Calculated properties

crystal  symmetry  case  lab value  method  remark  result
In6PAs4Sb  P3m1  -  -  DFT-PBEsol  -  c44 20.76 GPa; Poisson's ratio (Voigt–Reuss–Hill average) 0.303; calculated Vickers hardness (empirical relation) 3.708 GPa; speed of sound (longitudinal, polycrystalline) 3.973 km/s; vt (polycrystal) 2.113 km/s; θD from the mean sound velocity 229.6 K
NaAg₂PoF  P4/mmm  -  -  DFT (LDA)  -  density of states within about 0.4 eV of the Fermi energy 0.150 states/eV per atom
AgBrCl  P21/m  +2% uniaxial strain along [010], other dimensions held  -  HSE06+D3(BJ)  without LO-TO splitting  maximum zone-center phonon frequency (no LO-TO splitting) 236 1/cm
MgAl2Se4  I-42m  +3% biaxial strain in the (001) plane, other dimensions held  -  r2SCAN+D3(BJ)  -  calculated minimum vertical band gap 2.583 eV
TiCo4Ag3  I4/mmm  -  -  EAM (force field)  -  VRH shear modulus G 49.83 GPa; Hill-averaged Young's modulus 134.6 GPa; c11 195.0 GPa; c12 124.6 GPa; c13 135.7 GPa; c33 171.7 GPa
InGaS2  Pmn21  -0.8% uniaxial strain along [010]  -  PET-OMat-S (machine-learned potential)  doubtful: it relaxed to a cell whose proportions differ from the given one's by over 8%  strain-induced change in total energy 0.232 meV atom⁻¹; σ (uniaxial, tension positive) -0.324 GPa
Mg₂CuAlSe₄  I4̄2m  under biaxial strain of +1.5% in the (100) plane  -  DFT (r2SCAN)  -  lowest zone-center optical phonon frequency (negative if imaginary) 68.69 1/cm
TaMoN  P4/nmm  -  volume 12.34 Å³/atom (diffraction)  optB86b-vdW  -  volume 12 A^3/atom
AuAgAl₂  P4/mmm  -  -  hybrid DFT (HSE06)  -  calculated band gap Eg 0.0 eV
Rh₃Ni₂  C2/m  -  -  PET-OMat-S (machine-learned potential)  -  lowest zone-center optical phonon frequency (negative if imaginary) 157.0 1/cm
LaCO₃F  P6̄2m  -  -  r2SCAN+D3(BJ)-ATM  -  E_f -3.0 eV atom⁻¹
YAu₂Tl  Fm3̄m  -  -  DFT-PBEsol  -  volume 21 A^3/atom
1T-NiTe₂  -  -  -  DFT (r2SCAN)  -  density of states within about 0.4 eV of the Fermi energy 0.515 states/eV per atom; highest Gamma-point phonon wavenumber of the calculated cell 221.8 1/cm
NaSr₂AcTe₂Se₂  P2/m  uniaxially strained by +3% along [010]  -  hybrid DFT (HSE06)  -  calculated band gap Eg 2.0 eV
CaLaPt₂As₂  P3̄m1  -  -  SevenNet-0 (machine-learned potential)  -  bulk elastic modulus 74 GPa
SrCaAl₄O₈  Pm  -  -  MS1  -  volume 11 A^3/atom
ZnHfO₃  R3c  with the lattice vectors of ZnGeO₃  -  DD-r2SCANH  -  calculated band gap Eg 7.0 eV
Fe2Si  P-3m1  +0.75% shear strain between [0001] and [11-20]  -  HSE12s  -  calculated band gap Eg 0.0 eV
GaSc₄N₅  Imm2  -  -  DFT (r2SCAN)  -  harmonic mean of the directional hole effective masses 2.503 m0
La2PtAgZn4  Amm2  -  -  SevenNet-l3i5 (machine-learned potential)  -  lowest zone-center optical phonon frequency (negative if imaginary) 39.70 1/cm
TaMo7  P4/mmm  -  -  AM05  -  volume 15 A^3/atom
BaCd5  P6/mmm  -  -  DFT (r2SCAN)  -  resistivity ρ at 300 K 25 uOhm cm
ZrIrCoAl  F4̄3m  under biaxial strain of +2.4% in the (001) plane  -  DFT-PBEsol  -  lowest zone-center optical phonon frequency (negative if imaginary) 150.6 1/cm
Ti₂Rh₂Co₃Ni  Fmmm  -  -  DFT-PBEsol  -  volume 12 A^3/atom
K₂Li₂PbO₄  C2/m  -  -  hybrid DFT (HSE06)  -  E_f -1.4 eV atom⁻¹
Hf₃Bi  Pm3̄n  with the lattice vectors of Nb₃Bi  -  DFT-PBEsol  -  calculated band gap Eg 0.0 eV
Ga₄BP₄Sb  R3m  pressure: 9 GPa  -  r2SCAN+SOC  -  volume 18 A^3/atom
B20 CrGe  P213  -  -  hybrid DFT (HSE06)  -  magnetization M 1.7 μ_B/atom
Nb₆VAl  Cmmm  -  -  DFT-PBEsol  -  resistivity ρ at 300 K 63 uOhm cm
FrK₂F₃  P3̄m1  -  -  SG4  -  volume 22 A^3/atom
thortveitite-type Co₂As₂O₇  -  -  -  mBJ  -  magnetization M 0.5 μ_B/atom
HfPtS₃Te  P3m1  -  -  r2SCAN-L  doubtful: it includes the strain energy of another functional's geometry  E_f -0.9 eV atom⁻¹